With r²SCAN+rVV10, we obtain for Fe2HfSe4 (P2/m) a volume of 20.7 Å³ per atom. Calculations on La2Co4Cu5Ag (C2/m) with DFT (r2SCAN) yield a volume of 15.8 Å³ per atom. Calculations on hexagonal IrAl₃ (No. 194) with DFT (r2SCAN) yield a volume of 15.3 Å³ per atom. With r²SCAN+rVV10, we obtain for monoclinic YAu₃P₂ (No. 8) a volume of 21.7 Å³ per atom. With r²SCAN+rVV10, we obtain for trigonal InZrSbO₆ (No. 150) a volume of 12.4 Å³ per atom. With r²SCAN+U, we obtain for monoclinic Cu₂Zn₃NiV₄O₁₆ (No. 12) a volume of 11.0 Å³ per atom. Calculations on orthorhombic YAg₂ScO₄ (No. 58) with DFT (r2SCAN) yield a volume of 15.1 Å³ per atom. With DFT (r2SCAN), we obtain for monoclinic Ga₂IrO₅ (No. 15) a volume of 10.3 Å³ per atom. With DFT (r2SCAN), we obtain for orthorhombic AuAlSi₂ (No. 36) a volume of 18.9 Å³ per atom. Calculations on hexagonal RbKBa₃Fe₄WO₁₃ (No. 186) with DFT (r2SCAN) yield a volume of 15.2 Å³ per atom. Calculations on CaZnSn2 (P21) with DFT (r2SCAN) yield a volume of 26.6 Å³ per atom. With DFT (r2SCAN), we obtain for tetragonal Mn₂FeN₂ (No. 139) a volume of 10.3 Å³ per atom. Calculations on Pd2VGe (P63/mmc) with DFT (r2SCAN) yield a volume of 15.9 Å³ per atom. Calculations on monoclinic La₃Au₅Si₂ (No. 6) with DFT (r2SCAN) yield a volume of 23.1 Å³ per atom. With DFT (r2SCAN), we obtain for cubic Mn₃Au (No. 225) a volume of 15.8 Å³ per atom. With DFT (r2SCAN), we obtain for GeNbO4 (P1) a volume of 14.4 Å³ per atom. Calculations on Sc3Si4Bi3 (Pmm2) with r²SCAN+rVV10 yield a volume of 22.1 Å³ per atom. With r²SCAN+rVV10, we obtain for trigonal MgCd₂As₂ (No. 164) a volume of 22.0 Å³ per atom. With DFT (r2SCAN), we obtain for trigonal Ba₃Cu₂Ga (No. 156) a volume of 36.8 Å³ per atom. Measurements on NaTaO3 (Pnma) find a volume of 12.54 Å³/atom (diffraction). Calculations on defect pyrochlore NaTaO₃ with r²SCANh yield a volume of 14.0 Å³ per atom. Calculations on orthorhombic Cs₂MgAu₄ (No. 62) with DFT (r2SCAN) yield a volume of 32.6 Å³ per atom. Calculations on V3In2Sn5 (P4/mbm) with DFT (r2SCAN) yield a volume of 21.9 Å³ per atom. Calculations on monoclinic Mg₃ScAlN₄ (No. 15) with DFT (r2SCAN) yield a volume of 11.7 Å³ per atom. Calculations on rhombohedral MnPt₂B (No. 160) with DFT (r2SCAN) yield a volume of 13.4 Å³ per atom.